compound & space group & case & functional & remark & highest zone-center phonon [cm⁻¹] & observed \\
\hline
cubic hafnium nitride Hf4N & Pm-3m, no. 221 & -1.5% [001] uniaxial strain & r2SCAN meta-GGA & without LO-TO splitting & 513 & - \\
orthorhombic CuSi2P3 & Imm2, no. 44 & P = 3 GPa & r2SCAN meta-GGA & without LO-TO splitting & 546 & - \\
tetragonal ordered Cd0.5Hg0.5Se & P4/mmm, no. 123 & - & HSE06 hybrid DFT & without LO-TO splitting & 152 & - \\
tetragonal Ba2SrCaCd intermetallic & P4/mmm, no. 123 & - & PET-OMat-S (machine-learned potential) & without LO-TO splitting & 180 & - \\
orthorhombic hafnium cadmium nitride Hf2CdN & Cmcm, no. 63 & - & r2SCAN meta-GGA & without LO-TO splitting & 546 & - \\
tetragonal SrGa2S4 (strontium thiogallate) & I422, no. 97 & - & PET-MAD-S 1.6+D3(BJ) (machine-learned potential) & without LO-TO splitting & 399 & - \\
tetragonal strontium palladium phosphide SrPdP & I41md, no. 109 & - & MACE-MPA-0 (machine-learned potential) & without LO-TO splitting & 249 & - \\
monoclinic In4AsPSb2 & Cm, no. 8 & +3.6% shear, axes [010] and [100] & DFT (PBEsol) & doubtful: differences from other cells or methods may come from unequal k-meshes, smearings or other settings; without LO-TO splitting & 299 & - \\
orthorhombic AgRbH2Cl4 & I222, no. 23 & - & MACE-MPA-0 (machine-learned potential) & without LO-TO splitting & 925 & - \\
Na4AuBr2Cl & P2/m & - & PET-OMAD-S (machine-learned potential) & without LO-TO splitting & 211 & - \\
tetragonal MgAgZn2 intermetallic & I-4m2, no. 119 & - & r2SCAN meta-GGA & without LO-TO splitting & 257 & - \\
rhombohedral BTO & - & - & SevenNet-0 (machine-learned potential) & without LO-TO splitting & 534 & highest zone-centre phonon = 522 cm⁻¹ (single crystal, Raman scattering) \\
cubic ReO3 & Pm-3m & at 3 GPa & DFT (PBEsol) & without LO-TO splitting & 738 & - \\
tetragonal Co2PtAl3 intermetallic & P4/mmm, no. 123 & - & DFT (PBEsol) & without LO-TO splitting & 386 & - \\
hexagonal NbS (niobium monosulfide) & P-6m2, no. 187 & (10-10) in-plane biaxial strain of +2% & rev-vdW-DF2 & without LO-TO splitting & 340 & - \\
tetragonal Zn2CdSTe2 & I-4m2, no. 119 & +1.5% [001] uniaxial strain & Stillinger-Weber (force field) & without LO-TO splitting & 406 & - \\